Simulation summary

At the HSE12s level, the (110) surface plane of francium iridium fluoride (Fr3IrF6) (space group Fm-3m, #225) (10.2 Å film) shows an ionization potential (IP) of 5.06 eV.

Experiment gives PbS (Fm-3m) an ionisation energy of 5 eV (photoemission threshold). According to WC, the (010) surface plane of lead sulfide (space group P21/m, #11) (4.0 Å film) has an ionization potential (IP) of 4.68 eV.

According to HSE06, the (010) surface plane of Hg2Zn2STe3 (space group Cm, #8) (4.3 Å film) has an ionization potential (IP) of 6.08 eV.

At the HSE06 level, a neutral As-site vacancy in a sheet of SiAsS (36-atom cell) shows an ionization potential (IP) of 5.30 eV.

At the GAM level, the (110) surface of Fr2KAlCl6 (space group Fm-3m) (11.2 Å film) shows an ionization potential (IP) of 6.26 eV.

At the r2SCAN level, the (010) surface plane of copper hafnium sulfide (Cu2HfS3) (space group P21/m, #11) (5.5 Å film) shows an ionization potential (IP) of 5.18 eV.

At the r²SCAN+rVV10 level, the (010) surface of Ca2AlTaO6 (space group P21/c) (10.8 Å film) shows an ionization potential (IP) of 6.17 eV.

At the HSE06 level, the (100) surface plane of K2NiF4-type barium orthostannate (8.3 Å film) shows an ionization potential (IP) of 4.95 eV.

At the TASK level, the (010) surface plane of Mg2Cd2S3Se (space group Cm, #8) (10.3 Å film) shows an ionization potential (IP) of 6.35 eV.

At the HSEsol level, the (010) surface of CdHg4S5 (space group Cm) (4.2 Å film) shows an ionization potential (IP) of 6.17 eV.

According to MS-B86bl, the (001) surface plane of calcium magnesium germanide (CaMgGe) (space group Pnma, #62) (8.3 Å film) has an ionization potential (IP) of 2.46 eV.

According to r²SCAN+rVV10, the (11-20) surface plane of ZnAlAsS (space group R3m, #160) (5.9 Å film) has an ionization potential (IP) of 5.81 eV.

At the LDA level, the (010) surface plane of La4N2O3 (space group C2/m, #12) (7.3 Å film) shows an ionization potential (IP) of 3.41 eV.

At the LDA level, the (111) surface plane of vacancy-ordered double perovskite cesium hexabromostannate (space group Fm-3m, #225) (18.7 Å film) shows an ionization potential (IP) of 6.42 eV.

According to HSEsol, the (110) surface plane of M-type gadolinium tantalate (space group C2/c, #15) (4.8 Å film) has an ionization potential (IP) of 6.08 eV.

According to HISS, the (100) surface plane of lead(II) oxide (space group P212121, #19) (7.9 Å film) has an ionization potential (IP) of 5.46 eV.

According to HSE12, the (010) surface plane of gallium bismuth oxide (GaBiO4) (space group Cmmm, #65) (10.1 Å film) has an ionization potential (IP) of 9.03 eV.

At the revTPSS level, the (010) surface of Si (space group P21/m) (11.5 Å film, hydrogen-capped) shows an ionization potential (IP) of 4.91 eV.

At the PBEsol level, the (010) surface of MgHgS2 (space group Pmc21) (21.0 Å film) shows an ionization potential (IP) of 6.25 eV.

According to r2SCAN, the (11-20) surface plane of cesium lithium bismuth bromide (CsLi2BiBr6) (space group R-3, #148) (3.5 Å film) has an ionization potential (IP) of 6.75 eV.

At the PBEsol level, the (110) surface plane of zinc metavanadate (space group Amm2, #38) (5.6 Å film) shows an ionization potential (IP) of 7.60 eV.

According to LDA, a neutral O-site vacancy (site 1 of 3) in a sheet of arsenic trioxide (20-atom cell) has an ionization potential (IP) of 5.45 eV.

At the HSEsol level, a 2D sheet of Te2Se (space group R3m, #160) (2 layers) (remark: doubtful) shows an ionization potential (IP) of 6.00 eV.

Measurements on GeS0.5Se0.5 (alloy, Pnma) find an ionisation energy of 5.6 eV (XPS). According to LDA, a 2D sheet of ordered GeS0.5Se0.5 (space group Pmc21, #26) (4 layers) (remark: doubtful) has an ionization potential (IP) of 4.55 eV.

According to HSE06@PBE, the (11-20) surface plane of mercury zinc telluride (HgZn2Te3) (space group P3m1, #156) (8.8 Å film) has an ionization potential (IP) of 5.58 eV.

At the HISS level, the (100) surface plane of strontium aluminum bismuth oxide (Sr2AlBiO6) (space group I4/m, #87) (5.6 Å film) shows an ionization potential (IP) of 6.65 eV.

At the LDA level, the (11-20) surface plane of lithium titanium nitride (Li2TiN2) (space group P-3m1, #164) (7.6 Å film) shows an ionization potential (IP) of 3.96 eV.

At the PBEsol level, the (11-20) surface plane of Hf2TiSiC4 (space group P3m1, #156) (5.1 Å film) shows an ionization potential (IP) of 3.30 eV.

At the LAK level, neutral S on the W site (6-fold site) in a sheet of WSTe (36-atom cell) shows an ionization potential (IP) of 4.75 eV.

At the HSE12s level, a 2D sheet of niobium oxide dibromide (space group P-1, #2) (2 layers) shows an ionization potential (IP) of 6.50 eV.

At the HSE12s level, the (11-20) surface plane of KBiSSe (space group R3m, #160) (10.4 Å film) shows an ionization potential (IP) of 4.89 eV.

At the HISS level, the (110) surface plane of cesium vanadium chloride (CsVCl6) (space group F-43m, #216) (17.7 Å film) shows an ionization potential (IP) of 8.55 eV.